TlAlS2 (space group I4/mcm, #140) was studied in r2SCAN+rVV10, where its atomic volume equals 23.2 Å^3/atom.
Within r2SCAN+rVV10, RhTe6Cl3 (space group R-3c, #167) is found to have an atomic volume of 29.0 Å^3/atom.
Within r2SCAN0, strontium magnesium fluoride (SrMgF4) (space group Cmc21, #36) is found to have an atomic volume of 13.1 Å^3/atom. Measurements on SrMgF4 (P21) find a volume of 13.20 Å³/atom (150 K, diffraction).
Within rev-vdW-DF2, ditellurium bromide (Te2Br) (space group I4/mmm, #139) is found to have an atomic volume of 40.7 Å^3/atom. In the lab, Te2Br (Pnma) shows a volume of 31.98 Å³/atom (diffraction).
Within r2SCAN+rVV10, AgHgSbSe3 (space group Cmc21, #36) is found to have an atomic volume of 26.1 Å^3/atom.
Within r2SCAN+rVV10, Ba3P14 (space group C2/m, #12) is found to have an atomic volume of 27.2 Å^3/atom. Measurements on Ba3P14 (P21/c) find a volume of 24.94 Å³/atom (diffraction).
Within r²SCAN, BaAl2Si2 (space group Cmcm, #63) is found to have an atomic volume of 24.0 Å^3/atom. Experiment gives BaAl2Si2 (Pnma) a volume of 23.16 Å³/atom (298 K, diffraction).
Within PBEsol, hollandite-type KCr4O8 is found to have an atomic volume of 10.6 Å^3/atom.